Relaxed structures from a DFT study of interstitial As in ZrSiO4 (I41/amd)

They can include metastable forms and reference structures, such as a clean host or a free molecule. Learned potentials proposed many of the starting structures, and made any amorphous part.

A periodic cell (AsO168Si42Zr42, charge +1), relaxed in r2SCAN with forces of up to 0.21 eV/Å left:
253
Lattice="-13.2452 0 5.988 -6.6226 -13.2452 0 3.3113 3.3113 14.9701" pbc="T T T"
O -4.531 -8.259 0.322
Si -3.318 -4.949 0.74
O -6.706 -10.337 1.106
O -6.545 -12.817 1.309
O -9.916 -12.807 1.834
O -3.316 -6.163 1.817
O -3.316 -3.73 1.813
Si -6.689 -11.439 2.248
Si -6.626 -4.949 2.248
Zr -3.354 -1.648 2.256
O -1.273 -1.681 2.648
O -7.835 -8.28 2.67
O -5.4 -8.284 2.668
O -5.423 -1.644 2.68
O -5.35 -11.384 3.219
O -12.015 -11.591 3.315
O -7.847 -4.959 3.314
O -5.406 -4.955 3.318
O -7.832 -11.542 3.362
Si -6.617 -8.278 3.747
Zr -9.94 -4.972 3.736
Zr -3.317 -4.947 3.749
Si -6.645 -1.654 3.748
Zr -9.945 -11.585 3.755
O -9.933 -9.503 4.164
O -9.937 -7.066 4.162
O -3.317 -7.031 4.167
O -9.964 -2.878 4.161
O -3.329 -2.865 4.174
O -3.31 -0.429 4.192
O -13.229 -9.511 4.806
O -6.618 -9.499 4.825
O -13.241 -7.081 4.805
O -6.616 -7.055 4.814
O -6.632 -2.874 4.815
O -6.642 -0.433 4.817
O -0.271 -0.504 4.988
Zr -13.229 -11.591 5.23
Si -9.931 -8.283 5.239
Zr -13.257 -5.024 5.212
Zr -6.626 -4.964 5.239
Si -9.964 -1.66 5.23
Zr -6.649 -11.583 5.315
Si -3.33 -1.656 5.26
O -15.305 -11.495 5.595
O -8.72 -4.995 5.647
O -17.748 -11.609 5.736
O -11.147 -11.589 5.668
O -8.716 -11.568 5.685
O -11.166 -4.984 5.662
O -4.539 -4.957 5.67
O -2.102 -4.973 5.671
O -15.331 -8.259 6.301
O -11.15 -8.291 6.31
O -8.708 -8.284 6.309
O -4.527 -8.265 6.311
O -11.178 -1.67 6.319
O -8.721 -1.69 6.284
O -4.563 -1.649 6.311
O -2.152 -1.709 6.376
Si -16.454 -11.534 6.734
Zr -13.237 -8.298 6.733
Zr -6.619 -8.261 6.739
Si -9.935 -5.01 6.721
Si -3.32 -4.968 6.744
Zr -13.33 -1.809 6.673
Zr -6.613 -1.653 6.734
Si -9.937 -11.591 6.753
O -13.326 -3.831 7.097
O -13.228 -10.375 7.162
O -6.621 -10.367 7.168
O -13.245 -6.228 7.159
O -6.625 -6.18 7.16
O -6.636 -3.743 7.164
O -6.601 0.438 7.166
O 0.021 0.452 7.195
O -9.929 -10.373 7.821
O -16.492 -10.3 7.799
O -9.939 -6.217 7.803
O -3.318 -6.191 7.814
O -9.902 -3.798 7.794
O -3.326 -3.756 7.827
O -3.301 0.431 7.814
O -9.548 0.545 7.81
Si -13.191 -11.588 8.234
Zr -9.929 -8.291 8.239
Zr -3.302 -8.277 8.236
Zr -16.55 -8.23 8.226
Si -13.259 -5.009 8.23
Si -6.627 -4.963 8.236
Zr -9.831 -1.733 8.159
Si -6.609 -11.575 8.259
Zr -3.319 -1.661 8.252
O -14.459 -8.28 8.661
O -12.02 -8.295 8.661
O -7.834 -8.276 8.66
O -5.396 -8.276 8.659
O -12.133 -2.206 8.676
O -5.392 -1.656 8.665
O -1.223 -1.652 8.683
O -7.811 -1.637 8.654
As -11.843 -0.259 8.794
O -11.979 -11.598 9.308
O -14.476 -4.976 9.301
O -12.033 -4.985 9.291
O -7.845 -4.975 9.309
O -5.408 -4.964 9.309
O -1.207 1.669 9.323
O 1.23 1.68 9.324
O -14.377 -11.524 9.353
Zr -16.401 -11.469 9.726
Si -13.238 -8.283 9.733
Si -6.614 -8.275 9.733
Zr -9.938 -4.978 9.724
Zr -3.314 -4.966 9.733
Si 0.005 -1.651 9.745
Si -6.603 -1.649 9.74
Zr -3.287 1.654 9.74
Si -13.382 -1.689 9.8
O -9.88 -2.867 10.136
O -16.526 -9.455 10.162
O -9.919 -9.5 10.165
O -9.93 -7.06 10.157
O -3.297 -7.058 10.161
O -3.316 -2.874 10.165
O -10.023 -0.414 10.157
O -3.308 -0.431 10.166
O -13.227 -9.494 10.818
O -6.613 -9.491 10.81
O -13.241 -7.063 10.804
O -6.61 -7.058 10.808
O -6.626 -2.869 10.806
O -6.618 -0.424 10.803
O 0.006 -0.43 10.813
O -13.358 -2.905 10.87
Si -9.923 -8.277 11.232
Si -3.294 -8.279 11.225
Si -16.547 -8.236 11.24
Zr -13.254 -4.98 11.239
Zr -6.624 -4.967 11.226
Si -9.954 -1.671 11.227
Si -3.315 -1.653 11.233
Zr -6.577 1.665 11.249
Zr 0.006 1.662 11.238
O -17.777 -11.59 11.613
O -15.33 -11.576 11.648
O -11.154 -4.952 11.641
O -8.715 -4.973 11.649
O -2.091 -4.95 11.646
O -4.533 -4.959 11.651
O -4.514 1.662 11.66
O -2.079 1.659 11.662
O 2.09 1.674 11.66
O -15.328 -8.257 12.307
O -11.141 -8.275 12.305
O -8.702 -8.271 12.304
O -4.507 -8.283 12.307
O -11.187 -1.682 12.277
O -2.098 -1.652 12.306
O -8.729 -1.62 12.285
O -4.538 -1.648 12.304
Si -16.571 -11.589 12.71
Zr -13.232 -8.279 12.731
Zr -6.612 -8.277 12.723
Si -9.936 -4.961 12.718
Si -3.309 -4.953 12.715
Zr -6.631 -1.654 12.724
Zr -0.008 -1.656 12.724
Si -3.297 1.664 12.732
Zr -13.294 -1.677 12.768
O -6.633 -10.364 13.149
O -6.631 -3.746 13.145
O -13.237 -10.371 13.155
O -13.238 -6.197 13.153
O -6.604 -6.19 13.154
O -13.247 -3.768 13.171
O -6.621 0.439 13.151
O -0.014 0.438 13.153
O -16.566 -10.369 13.782
O -9.929 -10.362 13.8
O -9.937 -6.179 13.792
O -3.293 -6.18 13.778
O -9.931 -3.74 13.788
O -3.315 -3.738 13.796
O -9.951 0.438 13.782
O -3.312 0.445 13.802
Zr -9.919 -8.27 14.219
Zr -3.274 -8.26 14.185
Si -13.243 -4.986 14.235
Si -6.62 -4.963 14.219
Zr -9.946 -1.651 14.214
Zr -3.319 -1.638 14.22
Si -6.627 1.655 14.226
Si -0.032 1.661 14.214
O -14.455 -8.284 14.648
O -7.813 -8.274 14.644
O -7.85 -1.656 14.637
O -5.411 -1.654 14.645
O -1.231 -1.644 14.646
O -12.012 -8.279 14.652
O -5.358 -8.321 14.663
O -12.024 -1.652 14.659
O -14.465 -4.984 15.302
O -12.023 -4.979 15.303
O -7.838 -4.97 15.292
O -5.398 -4.949 15.288
O -7.849 1.655 15.293
O -5.409 1.656 15.298
O -1.235 1.669 15.3
O 1.196 1.655 15.279
Si -13.235 -8.282 15.719
Si -6.597 -8.284 15.719
Zr -9.931 -4.964 15.711
Zr -3.312 -4.918 15.707
Si -6.633 -1.655 15.714
Zr -9.934 1.66 15.714
Zr -3.327 1.664 15.72
O -16.539 -9.498 16.143
O -9.914 -9.496 16.136
O -9.909 -7.057 16.134
O -9.934 -2.873 16.133
O -3.313 -2.857 16.143
O -9.936 -0.429 16.141
O -3.316 -0.421 16.145
O -13.239 -9.501 16.794
O -13.241 -7.065 16.797
O -6.591 -7.062 16.79
O -13.246 -2.874 16.797
O -6.627 -2.875 16.788
O -6.635 -0.436 16.786
Si -9.917 -8.276 17.203
Zr -13.248 -4.967 17.216
Zr -6.619 -4.967 17.211
Si -9.937 -1.655 17.206
Zr -6.633 1.654 17.216
O -11.152 -4.98 17.637
O -8.709 -4.975 17.63
O -8.718 1.671 17.648
O -4.548 1.659 17.643
O -15.326 -8.285 18.304
O -11.139 -8.283 18.264
O -11.156 -1.668 18.28
O -8.721 -1.664 18.282
Zr -13.217 -8.272 18.706
Si -9.928 -4.987 18.701
Si -9.938 1.669 18.712
O -13.265 -6.181 19.135
O -13.248 -3.743 19.131
O -6.63 2.883 19.148
O -9.957 0.421 19.766
O -9.939 2.861 19.826
Si -13.246 -4.959 20.205
O -12.039 -1.666 20.618

A periodic cell (AsO168Si42Zr42, charge +3), relaxed in r2SCAN with forces of up to 0.11 eV/Å left:
253
Lattice="-13.2452 0 5.988 -6.6226 -13.2452 0 3.3113 3.3113 14.9701" pbc="T T T"
O -4.515 -8.314 0.291
Si -3.315 -4.969 0.759
O -6.638 -12.799 1.163
O -6.627 -10.368 1.165
O -9.968 -12.81 1.83
O -3.32 -6.194 1.827
O -3.319 -3.753 1.834
Si -6.637 -11.585 2.248
Zr -3.323 -1.661 2.244
Si -6.609 -4.974 2.251
O -7.807 -8.272 2.663
O -5.378 -8.27 2.668
O -5.413 -1.651 2.667
O -1.235 -1.651 2.663
O -12.049 -11.596 3.324
O -7.858 -11.59 3.314
O -7.829 -4.976 3.321
O -5.394 -4.977 3.34
Zr -9.947 -11.593 3.744
Si -6.597 -8.274 3.741
Zr -9.926 -4.975 3.743
Si -6.629 -1.657 3.74
Zr -3.311 -4.98 3.77
O -9.914 -9.5 4.173
O -9.915 -7.059 4.166
O -3.264 -7.072 4.191
O -9.93 -2.877 4.162
O -3.336 -2.898 4.184
O -3.309 -0.446 4.167
O -13.207 -9.504 4.827
O -6.623 -9.497 4.809
O -13.197 -7.058 4.828
O -6.615 -7.062 4.827
O -6.606 -2.874 4.814
O -6.646 -0.43 4.807
O -0.019 -0.437 4.817
Zr -13.25 -11.586 5.247
Zr -6.636 -11.591 5.231
Si -9.937 -8.276 5.236
Zr -6.608 -4.967 5.237
Si -9.952 -1.661 5.238
Si -3.322 -1.665 5.232
Zr -13.24 -4.967 5.254
O -17.8 -11.57 5.599
O -15.365 -11.606 5.652
O -11.165 -11.577 5.659
O -8.724 -11.578 5.659
O -4.504 -5.082 5.741
O -11.147 -4.959 5.661
O -8.7 -4.979 5.668
O -2.064 -4.931 5.749
O -15.318 -8.276 6.32
O -11.154 -8.27 6.31
O -8.725 -8.267 6.315
O -4.536 -8.314 6.29
O -11.165 -1.673 6.314
O -2.114 -1.683 6.327
O -8.728 -1.644 6.303
O -4.537 -1.631 6.314
Si -16.594 -11.59 6.716
Si -9.943 -11.544 6.723
Zr -13.237 -8.274 6.745
Zr -6.677 -8.291 6.714
Si -9.93 -4.961 6.73
Zr -13.251 -1.664 6.738
Zr -6.65 -1.632 6.723
Si -3.277 -5.071 6.813
O -6.641 -10.376 7.143
O -6.661 -3.729 7.136
O -13.255 -10.364 7.16
O -13.26 -6.182 7.17
O -6.599 -6.187 7.201
O -13.258 -3.746 7.174
O -6.628 0.447 7.154
O -0.028 0.431 7.165
O -16.585 -10.373 7.785
O -9.946 -10.341 7.806
O -9.943 -6.175 7.809
O -9.929 -3.745 7.806
O -9.983 0.435 7.785
O -3.318 0.479 7.799
O -3.102 -6.312 7.878
O -3.476 -3.799 7.879
Si -13.253 -11.582 8.232
Si -6.639 -11.587 8.229
Zr -3.479 -8.471 8.153
Zr -16.542 -8.286 8.229
Zr -9.955 -8.255 8.23
Si -13.267 -4.966 8.242
Si -6.709 -4.929 8.199
Zr -9.95 -1.657 8.228
Zr -3.332 -1.538 8.173
O -5.489 -8.358 8.592
O -5.417 -1.642 8.644
O -14.467 -8.282 8.661
O -12.032 -8.258 8.661
O -7.887 -8.254 8.666
O -1.255 -1.68 8.675
O -12.041 -1.649 8.653
O -7.855 -1.649 8.651
O -18.664 -11.587 9.303
O -14.476 -11.588 9.297
O -12.033 -11.582 9.305
O -14.477 -4.971 9.329
O -12.045 -4.965 9.314
O -7.859 -4.97 9.319
O -5.485 -4.78 9.327
O 1.207 1.641 9.297
O -1.234 1.68 9.303
Zr -16.571 -11.607 9.709
Zr -9.944 -11.539 9.736
Si -13.251 -8.269 9.726
Si -6.666 -8.265 9.726
Zr -9.963 -4.962 9.719
As -3.783 -4.453 9.659
Si -13.262 -1.649 9.722
Si -6.639 -1.642 9.725
Si -0.015 -1.618 9.724
O -16.547 -9.519 10.145
O -3.485 -2.773 10.11
O -9.942 -0.449 10.141
O -3.311 -0.401 10.141
O -9.947 -9.479 10.155
O -3.765 -7.303 10.163
O -9.947 -7.042 10.158
O -9.943 -2.887 10.153
O -13.234 -9.488 10.802
O -6.633 -9.476 10.805
O -13.263 -7.058 10.816
O -6.595 -7.032 10.784
O -13.264 -2.868 10.793
O -6.635 -2.86 10.809
O -6.625 -0.427 10.8
O -0.02 -0.409 10.802
Si -3.474 -8.514 11.24
Si -16.532 -8.31 11.22
Si -9.94 -8.261 11.222
Zr -13.24 -4.943 11.222
Si -9.94 -1.664 11.22
Zr -6.635 1.652 11.218
Zr -0.01 1.672 11.225
Zr -6.681 -4.947 11.278
Si -3.347 -1.564 11.254
O -17.789 -11.638 11.639
O -15.341 -11.639 11.632
O -4.509 -4.809 11.627
O -2.104 1.668 11.647
O -1.971 -5.17 11.693
O -11.153 -4.984 11.654
O -8.718 -4.982 11.65
O 2.078 1.617 11.668
O -4.544 1.669 11.66
O -15.339 -8.356 12.335
O -11.158 -8.274 12.293
O -8.722 -8.27 12.296
O -11.157 -1.666 12.295
O -8.72 -1.665 12.293
O -2.094 -1.681 12.259
O -4.548 -1.616 12.317
O -4.565 -8.474 12.399
Zr -13.226 -8.273 12.664
Zr -6.659 -8.286 12.742
Si -9.932 -4.988 12.723
Si -3.276 -4.984 12.693
Zr -13.238 -1.636 12.709
Zr -6.645 -1.635 12.731
Zr 0.008 -1.601 12.746
Si -9.939 1.564 12.691
Si -3.318 1.657 12.727
O -6.572 -6.18 13.138
O -13.121 -3.722 13.11
O -6.627 -3.744 13.149
O -6.63 0.457 13.143
O -6.656 -10.36 13.151
O -13.3 -10.332 13.172
O -13.188 -6.187 13.202
O -0.017 0.453 13.151
O -3.374 -6.217 13.746
O -16.561 -10.46 13.762
O -9.938 -10.369 13.8
O -9.914 -6.207 13.793
O -9.89 -3.769 13.789
O -3.216 -3.762 13.761
O -9.935 0.37 13.788
O -3.304 0.429 13.792
Zr -9.93 -8.294 14.221
Si -6.565 -4.963 14.219
Si -13.046 -4.907 14.189
Zr -9.937 -1.705 14.22
Zr -3.309 -1.662 14.231
Si -6.636 1.669 14.222
Si -0.013 1.671 14.227
Zr -3.369 -8.285 14.267
O -12.066 -8.322 14.597
O -7.858 -8.269 14.647
O -7.842 -1.657 14.645
O -5.4 -1.668 14.646
O -1.213 -1.653 14.636
O -12.04 -1.649 14.645
O -5.43 -8.27 14.675
O -14.592 -8.149 14.875
O -7.781 -4.989 15.288
O -11.881 -4.91 15.306
O -5.349 -4.948 15.283
O -14.268 -4.796 15.267
O -7.851 1.657 15.3
O -5.413 1.664 15.29
O -1.229 1.657 15.3
O 1.216 1.677 15.285
Si -13.182 -8.332 15.728
Si -6.651 -8.276 15.739
Zr -9.817 -4.988 15.718
Zr -3.277 -4.964 15.708
Si -6.62 -1.668 15.718
Zr -9.947 1.534 15.711
Zr -3.318 1.646 15.723
Zr -15.261 -6.391 15.949
O -16.642 -9.666 16.117
O -9.965 -9.498 16.141
O -9.953 -7.069 16.14
O -3.288 -2.879 16.137
O -9.947 -0.497 16.148
O -3.301 -0.446 16.145
O -9.911 -2.916 16.154
O -13.272 -6.964 16.668
O -13.182 -9.484 16.826
O -6.636 -7.055 16.803
O -6.616 -2.885 16.79
O -13.214 -2.826 16.813
O -6.62 -0.447 16.79
Si -9.948 -8.284 17.219
Zr -6.562 -4.968 17.223
Si -9.928 -1.704 17.233
Zr -6.626 1.619 17.218
Zr -13.009 -4.807 17.288
O -8.639 -4.984 17.649
O -8.721 1.61 17.634
O -4.541 1.645 17.641
O -11.045 -4.962 17.664
O -15.331 -8.136 17.989
O -11.188 -8.247 18.276
O -11.154 -1.681 18.299
O -8.709 -1.669 18.297
Zr -13.241 -8.295 18.737
Si -9.828 -4.971 18.745
Si -9.934 1.634 18.715
O -13.143 -6.181 19.108
O -13.191 -3.737 19.148
O -6.664 2.878 19.137
O -9.944 0.431 19.803
O -9.878 2.883 19.761
Si -13.209 -4.983 20.209
O -12.029 -1.642 20.641

A periodic cell (AsO168Si42Zr42, charge +5), relaxed in r2SCAN:
253
Lattice="-13.2452 0 5.988 -6.6226 -13.2452 0 3.3113 3.3113 14.9701" pbc="T T T"
O -4.555 -8.209 0.377
Si -3.309 -4.982 0.727
O -6.683 -12.892 1.101
O -6.448 -10.311 1.095
O -9.554 -12.808 1.706
O -3.317 -6.18 1.832
O -3.3 -3.774 1.828
As -7.876 -12.841 2.246
Si -5.352 -10.306 2.247
Si -6.61 -4.949 2.241
Zr -3.477 -1.807 2.244
O -7.838 -8.256 2.608
O -5.437 -1.641 2.669
O -5.413 -8.701 2.765
O -1.221 -1.273 2.786
O -12.043 -11.635 3.313
O -7.83 -4.966 3.309
O -5.382 -4.938 3.304
O -7.928 -11.645 3.389
O -5.353 -11.407 3.394
Zr -9.93 -4.939 3.73
Si -6.74 -8.316 3.779
Zr -3.313 -4.977 3.786
Si -6.667 -1.645 3.751
Zr -10.1 -11.458 3.914
O -3.341 -7.096 4.137
O -3.282 -2.837 4.141
O -3.355 -0.39 4.098
O -9.917 -9.444 4.201
O -9.926 -7.03 4.152
O -9.909 -2.865 4.154
O -13.236 -9.529 4.817
O -6.793 -9.53 4.836
O -13.259 -7.101 4.818
O -6.557 -7.066 4.752
O -6.62 -2.868 4.807
O -6.641 -0.423 4.814
O 0.157 -0.368 4.793
Zr -13.242 -5.043 5.208
Zr -6.63 -4.953 5.225
Si -9.867 -1.643 5.21
Si -3.296 -1.594 5.216
Zr -13.306 -11.599 5.278
Zr -6.588 -11.567 5.336
Si -9.919 -8.207 5.263
O -17.828 -11.762 5.634
O -4.529 -4.957 5.643
O -2.102 -4.968 5.644
O -8.74 -11.579 5.687
O -15.374 -11.528 5.723
O -11.184 -11.54 5.723
O -11.167 -4.959 5.664
O -8.719 -4.971 5.651
O -4.548 -8.354 6.26
O -15.359 -8.322 6.333
O -11.145 -8.255 6.315
O -8.699 -8.215 6.323
O -11.101 -1.638 6.275
O -8.683 -1.641 6.317
O -4.514 -1.62 6.284
O -2.062 -1.579 6.265
Zr -13.118 -1.825 6.568
Si -16.624 -11.711 6.698
Zr -13.203 -8.299 6.724
Si -9.937 -4.973 6.726
Si -3.316 -4.961 6.729
Zr -6.59 -1.661 6.74
Si -9.934 -11.572 6.791
Zr -6.618 -8.263 6.764
O -6.623 -6.183 7.128
O -6.628 -3.746 7.14
O -13.257 -10.369 7.172
O -6.607 -10.377 7.177
O -13.252 -6.212 7.152
O -13.293 -3.767 7.173
O -6.639 0.441 7.165
O -0.002 0.444 7.169
O -16.993 -10.383 7.707
O -9.925 -10.347 7.836
O -9.943 -6.182 7.81
O -3.327 -6.19 7.782
O -9.938 -3.744 7.789
O -3.308 -3.731 7.784
O -3.321 0.445 7.83
O -9.927 0.439 7.865
Si -13.236 -11.59 8.244
Zr -3.307 -8.28 8.214
Zr -16.416 -8.169 8.227
Si -13.256 -5.008 8.236
Si -6.631 -4.967 8.214
Zr -9.874 -1.705 8.233
Zr -3.305 -1.646 8.236
Zr -9.916 -8.265 8.258
Si 0.005 1.652 8.263
O -14.432 -8.287 8.649
O -5.399 -8.28 8.641
O -12.038 -1.701 8.583
O -5.396 -1.648 8.643
O -12.01 -8.287 8.651
O -7.828 -8.284 8.657
O -7.831 -1.655 8.662
O -1.214 -1.653 8.655
O -14.486 -11.555 9.286
O -12.026 -11.593 9.318
O -14.485 -4.993 9.295
O -12.037 -4.971 9.3
O -7.852 -4.97 9.286
O -5.413 -4.967 9.281
O 1.227 1.647 9.32
O -1.215 1.655 9.324
Si -13.207 -8.292 9.738
Si -6.609 -8.285 9.727
Zr -9.937 -4.991 9.727
Zr -3.326 -4.957 9.699
Si -6.604 -1.651 9.731
Si -0.001 -1.655 9.742
Zr -9.92 -11.582 9.752
Si -13.081 -1.627 9.792
Zr -16.464 -11.698 9.869
O -16.483 -9.532 10.091
O -3.323 -7.051 10.126
O -9.945 -2.898 10.14
O -3.315 -2.865 10.141
O -9.923 -9.497 10.171
O -9.93 -7.066 10.163
O -9.959 -0.488 10.179
O -3.299 -0.427 10.154
O -13.236 -9.509 10.801
O -6.611 -9.5 10.81
O -13.245 -7.065 10.793
O -6.619 -7.066 10.798
O -13.293 -2.864 10.76
O -6.613 -2.87 10.797
O -6.628 -0.424 10.793
O 0.001 -0.438 10.819
Si -16.553 -8.332 11.203
Si -9.932 -8.281 11.242
Si -3.325 -8.271 11.186
Zr -13.241 -4.991 11.225
Zr -6.642 -4.961 11.199
Si -3.308 -1.649 11.22
Zr 0.014 1.648 11.241
Zr -6.571 1.653 11.246
Si -9.935 -1.716 11.252
O -11.165 -4.971 11.646
O -8.728 -4.972 11.64
O -4.557 -4.959 11.615
O -2.104 -4.941 11.623
O 2.099 1.639 11.641
O -17.746 -11.601 11.692
O -15.316 -11.64 11.683
O -4.506 1.665 11.659
O -2.063 1.674 11.673
O -15.343 -8.293 12.277
O -11.156 -8.278 12.308
O -8.714 -8.283 12.32
O -4.529 -8.275 12.287
O -11.168 -1.704 12.304
O -8.715 -1.682 12.306
O -4.527 -1.635 12.295
O -2.094 -1.649 12.304
Zr -13.25 -8.28 12.721
Zr -6.638 -8.277 12.681
Si -9.943 -4.977 12.719
Si -3.335 -4.94 12.664
Zr -6.62 -1.659 12.717
Zr 0 -1.66 12.72
Si -3.287 1.677 12.729
Zr -13.24 -1.667 12.772
Si -9.907 1.633 12.773
O -13.24 -10.373 13.141
O -13.256 -6.185 13.132
O -6.671 -6.202 13.14
O -6.645 -3.75 13.133
O -13.26 -3.748 13.129
O -6.601 0.432 13.143
O -6.548 -10.347 13.2
O 0.031 0.441 13.18
O -3.323 -6.154 13.748
O -16.532 -10.38 13.81
O -9.926 -10.36 13.813
O -9.938 -6.196 13.796
O -9.942 -3.763 13.797
O -3.357 -3.726 13.758
O -9.929 0.41 13.821
O -3.298 0.458 13.803
Zr -3.303 -8.24 14.12
Zr -9.962 -8.271 14.227
Si -13.261 -4.968 14.21
Si -6.682 -4.969 14.191
Zr -9.924 -1.681 14.239
Zr -3.312 -1.61 14.195
Si -6.627 1.653 14.211
Si 0.053 1.66 14.248
O -14.471 -8.27 14.629
O -12.033 -8.272 14.644
O -7.832 -1.656 14.638
O -5.385 -1.662 14.646
O -1.222 -1.651 14.65
O -7.834 -8.323 14.689
O -5.341 -8.121 14.666
O -12.029 -1.657 14.653
O -14.478 -4.964 15.28
O -12.044 -4.967 15.287
O -7.866 -4.977 15.303
O -5.452 -4.992 15.264
O -7.839 1.649 15.285
O -5.407 1.661 15.285
O -1.189 1.681 15.323
O 1.259 1.609 15.365
Zr -3.413 -4.867 15.574
Si -13.259 -8.268 15.707
Si -6.599 -8.113 15.658
Zr -9.97 -4.974 15.709
Si -6.614 -1.643 15.705
Zr -9.927 1.642 15.717
Zr -3.356 1.666 15.697
O -16.561 -9.501 16.127
O -9.936 -2.895 16.142
O -3.301 -0.426 16.133
O -9.955 -9.506 16.158
O -9.943 -7.066 16.153
O -3.265 -2.885 16.162
O -9.925 -0.451 16.155
O -13.255 -9.487 16.782
O -13.257 -7.056 16.792
O -13.251 -2.874 16.801
O -6.612 -2.869 16.775
O -6.617 -0.432 16.786
O -6.669 -7.07 16.866
Si -9.974 -8.283 17.219
Zr -13.266 -4.96 17.208
Zr -6.672 -4.906 17.208
Si -9.931 -1.676 17.214
Zr -6.624 1.66 17.191
O -11.176 -4.999 17.646
O -8.724 -4.985 17.649
O -8.695 1.664 17.62
O -4.543 1.656 17.626
O -15.355 -8.259 18.262
O -11.171 -8.267 18.316
O -11.146 -1.684 18.297
O -8.71 -1.697 18.287
Zr -13.261 -8.274 18.668
Si -9.955 -5.003 18.706
Si -9.918 1.652 18.668
O -6.567 2.893 19.122
O -13.323 -6.207 19.175
O -13.253 -3.754 19.152
O -9.882 0.404 19.733
O -9.929 2.852 19.764
Si -13.286 -4.969 20.225
O -12.015 -1.675 20.641
